First-principles data

yttrium orthoaluminate perovskite / r2SCAN / lattice thermal conductivity along the a axis at 300 K from the Boltzmann transport equation with r2SCAN: 9.76 W m⁻¹ K⁻¹ / phonon thermal conductivity along b at 300 K from r²SCAN Boltzmann transport calculations: 12.27 W m⁻¹ K⁻¹ / κ<sub>L</sub> along c at 300 K (r2SCAN-BTE): 11.87 W m⁻¹ K⁻¹ / phonon mean free path at which the normalized cumulative κ<sub>L</sub> reaches 0.5 (BTE with r2SCAN, T = 300 K): 79.9 nm / lattice contribution to the thermal conductivity at 300 K (directional average, single isotope per element, r2SCAN + BTE): 11.33 W m⁻¹ K⁻¹ / r2SCAN BTE 4ph share of heat-carrying phonon scattering at T = 300 K: 3.3 % [expt.: thermal conductivity 11 W/(m K) (orthorhombic), thermal conductivity 11 W/(m K) (orthorhombic, single crystal, 300 K, undoped)]
Cu6CdFe2Sn3S12 [I-4] / r2SCAN (remark: without scattering by spins) / lattice thermal conductivity along the a axis at 300 K from the Boltzmann transport equation with r2SCAN: 5.58 W m⁻¹ K⁻¹ / phonon thermal conductivity along b at 300 K from r²SCAN Boltzmann transport calculations: 5.58 W m⁻¹ K⁻¹ / κ<sub>L</sub> along c at 300 K (r2SCAN-BTE): 4.57 W m⁻¹ K⁻¹ / lattice contribution to the thermal conductivity at 300 K (directional average, single isotope per element, r2SCAN + BTE): 5.29 W m⁻¹ K⁻¹ / lattice contribution to the thermal conductivity at 300 K, maximized over direction (Boltzmann equation, r2SCAN functional): 5.58 W m⁻¹ K⁻¹
bismuth telluroiodide (BiTeI) [No. 156] / r2SCAN+D4 / lattice thermal conductivity along the a axis at 300 K from the Boltzmann transport equation with r2SCAN: 3.09 W m⁻¹ K⁻¹ / phonon thermal conductivity along b at 300 K from r²SCAN Boltzmann transport calculations: 3.09 W m⁻¹ K⁻¹ / κ<sub>L</sub> along c at 300 K (r2SCAN-BTE): 0.64 W m⁻¹ K⁻¹ / r2SCAN BTE 4ph share of heat-carrying phonon scattering at T = 300 K: 10.5 % / phonon mean free path at which the normalized cumulative κ<sub>L</sub> reaches 0.5 (BTE with r2SCAN, T = 300 K): 22.0 nm / lattice contribution to the thermal conductivity at 300 K (directional average, single isotope per element, r2SCAN + BTE): 2.28 W m⁻¹ K⁻¹ [expt.: thermal conductivity 0.86 W/(m K) (in the basal plane, 295 K, less the electrons' part), thermal conductivity 1 W/(m K) (polycrystal, 300 K, less the electrons' part, laser flash with Dulong-Petit heat capacity)]
Fe1 Ho3 O6 [No. 148] / r2SCAN (remark: without scattering by spins) / lattice thermal conductivity along the a axis at 300 K from the Boltzmann transport equation with r2SCAN: 8.62 W m⁻¹ K⁻¹ / phonon thermal conductivity along b at 300 K from r²SCAN Boltzmann transport calculations: 8.62 W m⁻¹ K⁻¹ / κ<sub>L</sub> along c at 300 K (r2SCAN-BTE): 7.13 W m⁻¹ K⁻¹ / lattice contribution to the thermal conductivity at 300 K (directional average, single isotope per element, r2SCAN + BTE): 8.12 W m⁻¹ K⁻¹ / lattice contribution to the thermal conductivity at 300 K, maximized over direction (Boltzmann equation, r2SCAN functional): 8.62 W m⁻¹ K⁻¹